{"formula": "fcc Sr", "xc": "PET-OMAD-S (machine-learned potential)", "mean atomic volume [Å^3/atom]": 52.0, "measured": "volume 56.32 Å³/atom (diffraction)"}
{"formula": "Ti3VCN", "sg": "#44", "xc": "MACE-MPA-0 (machine-learned potential)", "lowest zone-centre optic mode frequency (negative when imaginary) [cm⁻¹]": 107.3}
{"formula": "MgAg2SnS4", "sg": "#111", "xc": "PET-OMat-S (machine-learned potential)", "elastic stiffness coefficient c44 [GPa]": 22.04, "Poisson's ratio (Voigt–Reuss–Hill average)": 0.357, "longitudinal wave velocity of the polycrystalline aggregate [km/s]": 4.197, "polycrystalline shear wave velocity [km/s]": 1.979, "Debye temperature from elastic constants [K]": 228.7}
{"formula": "Cr6PdPtN2", "sg": "#225", "case": "shear strain of +6.75% between the [001] and [110] directions", "xc": "SevenNet-l3i5 (machine-learned potential)", "lowest zone-centre optic mode frequency (negative when imaginary) [cm⁻¹]": -133.8}
{"formula": "TiCr5", "sg": "#12", "case": "(010) plane strained biaxially by -0.8%", "xc": "WC", "mean atomic volume [Å^3/atom]": 11.8}
{"formula": "LaBiInS4Cl", "sg": "#8", "xc": "r²SCAN", "mean atomic volume [Å^3/atom]": 24.1}
{"formula": "Sr2Pd", "sg": "I4/mmm", "xc": "GGA-PBEsol", "elastic stiffness coefficient c44 [GPa]": 10.12, "intraband plasma frequency ωp (isotropic average) [eV]": 3.024, "intraband plasma energy for polarisation parallel to the basal plane [eV]": 2.737, "Drude plasma energy ħω_p along the c axis [eV]": 3.529, "bulk resistivity × MFP, directional mean [10⁻¹⁶ Ω m²]": 27.83, "bulk resistivity × MFP, basal plane [10⁻¹⁶ Ω m²]": 32.27}
{"formula": "MnAlSn", "sg": "#62", "case": "(001) plane strained biaxially by +1.6%", "xc": "PET-OMat-S (machine-learned potential)", "lowest zone-centre optic mode frequency (negative when imaginary) [cm⁻¹]": 84.18}
{"formula": "YNi4Ga", "sg": "Cmmm", "case": "on the lattice of YNi4Si", "xc": "HSE06", "remark": "without LO-TO splitting", "highest optical phonon frequency at Γ [cm⁻¹]": 336}
{"formula": "SiGe", "sg": "#187", "xc": "Tersoff (force field)", "energy difference ΔE with respect to the zincblende phase [meV atom⁻¹]": -2.24}
{"formula": "Mg2Sc2MoWO8", "sg": "C2/m", "case": "at 10 GPa", "xc": "GGA-PBEsol", "remark": "not the ground state", "mean atomic volume [Å^3/atom]": 10.8}
{"formula": "Li4Be4AsP3", "sg": "#44", "xc": "r²SCAN", "mean atomic volume [Å^3/atom]": 14.5}
{"formula": "Li3Cl2At", "sg": "Imm2", "xc": "HSE06", "ΔEf [eV per atom]": -1.76}
{"formula": "Ti3Si", "sg": "Pm-3m", "xc": "MS-B86bl", "mean atomic volume [Å^3/atom]": 15.7}
{"formula": "MgTaCo2", "sg": "#123", "xc": "HISS", "net spin moment [μB per atom]": 0.56}
{"formula": "HfTiNbGe", "sg": "P4mm", "xc": "GGA-PBEsol", "remark": "without LO-TO splitting", "highest optical phonon frequency at Γ [cm⁻¹]": 252}
{"formula": "WGe5C6", "sg": "#21", "case": "at a pressure of 6 GPa", "xc": "r²SCAN", "remark": "without LO-TO splitting", "highest optical phonon frequency at Γ [cm⁻¹]": 794}
{"formula": "ZrTiPt2Si2", "sg": "#115", "case": "(100) plane strained biaxially by -2.4%", "xc": "GGA-PBEsol", "remark": "doubtful", "mean electronic dielectric constant ε∞": 17.28, "directionally averaged long-wavelength refractive index": 4.157}
{"formula": "Sn2S3Se", "sg": "#46", "xc": "HISS", "computed direct band gap [eV]": 1.874}
{"formula": "omega-phase Ti", "case": "uniaxial strain ∥ [0001]: +0.75%", "xc": "GGA-PBEsol", "remark": "without LO-TO splitting", "highest optical phonon frequency at Γ [cm⁻¹]": 222}
{"formula": "BeCuSn2As4", "sg": "#121", "xc": "HSE06", "computed energy gap [eV]": 0.00}
{"formula": "KNaYScSe4", "sg": "P2/m", "xc": "PET-OMAD-S (machine-learned potential)", "mean atomic volume [Å^3/atom]": 25.6}
{"formula": "TiTaMo2O6", "sg": "#146", "case": "same cell size and shape as TiVMo2O6", "xc": "GGA-PBEsol", "remark": "doubtful: it relaxed to a cell whose proportions differ from the given one's by over 8%", "computed energy gap [eV]": 0.00}
{"formula": "TiAuAl", "sg": "I4mm", "xc": "HSE06", "computed energy gap [eV]": 0.00}